Computed values

In2GaP3 in Imm2 by PET-OMat-S (machine-learned potential) (remark: without LO-TO splitting) -> maximum zone-center phonon frequency (no LO-TO splitting) 348 1/cm
CaCdSi2O6 in C2/c, at the lattice parameters of CaZnSi2O6 by r²SCAN (remark: without LO-TO splitting) -> maximum zone-center phonon frequency (no LO-TO splitting) 1129 1/cm
ordered Sc0.5In0.5N in R-3m, +1.2% (0001) biaxial strain by PET-OMat-S (machine-learned potential) (remark: without LO-TO splitting) -> maximum zone-center phonon frequency (no LO-TO splitting) 538 1/cm
AgAlSeS in I212121, -3% biaxial strain in the (001) plane, other dimensions held by GGA-PBEsol (remark: without LO-TO splitting) -> maximum zone-center phonon frequency (no LO-TO splitting) 459 1/cm
Ta2MoCN2 in P-6m2 by PET-OMat-S (machine-learned potential) (remark: without LO-TO splitting) -> maximum zone-center phonon frequency (no LO-TO splitting) 690 1/cm
Ge2Si3C3Sn2 in R3m by PET-OMat-S (machine-learned potential) (remark: without LO-TO splitting) -> maximum zone-center phonon frequency (no LO-TO splitting) 774 1/cm
Ge6SiO8 in P63mc by SevenNet-l3i5 (machine-learned potential) (remark: without LO-TO splitting) -> maximum zone-center phonon frequency (no LO-TO splitting) 811 1/cm
ordered ZnS0.5Se0.5 in P3m1 by GGA-PBEsol (remark: without LO-TO splitting) -> maximum zone-center phonon frequency (no LO-TO splitting) 302 1/cm
ordered Mg0.5Zn0.5SiO3 in R3 by GGA-PBEsol (remark: without LO-TO splitting) -> maximum zone-center phonon frequency (no LO-TO splitting) 770 1/cm
AlPS4 in P-42c by DFT-LDA (remark: without LO-TO splitting) -> maximum zone-center phonon frequency (no LO-TO splitting) 583 1/cm
ordered InGa0.5Al0.5O3 in P-6m2, at p = 4 GPa by DFT-LDA (remark: without LO-TO splitting) -> maximum zone-center phonon frequency (no LO-TO splitting) 759 1/cm
Y2PtZn in P4/mmm, +1% (001) biaxial strain by GGA-PBE (remark: without LO-TO splitting) -> maximum zone-center phonon frequency (no LO-TO splitting) 182 1/cm
ordered W0.5Mo0.5OS in P-6m2 by PBE+D3(BJ) (remark: without LO-TO splitting) -> maximum zone-center phonon frequency (no LO-TO splitting) 665 1/cm
θ-Al2O3 in C2/m, +2% biaxial strain in the (001) plane by rigid-ion Morse (force field) (remark: without LO-TO splitting) -> maximum zone-center phonon frequency (no LO-TO splitting) 914 1/cm; vs measured: unstrained Al2O3 (corundum, R-3c): highest zone-centre phonon = 751 cm⁻¹ (ceramic, Raman backscattering)
MgAgAs-type TiPtGe, +2.4% uniaxial strain parallel to [001] by LAK (remark: without LO-TO splitting) -> maximum zone-center phonon frequency (no LO-TO splitting) 250 1/cm
Al3GaN4 in Pm-3m, +1.5% biaxial strain in the (001) plane by GGA-PBEsol (remark: without LO-TO splitting) -> maximum zone-center phonon frequency (no LO-TO splitting) 692 1/cm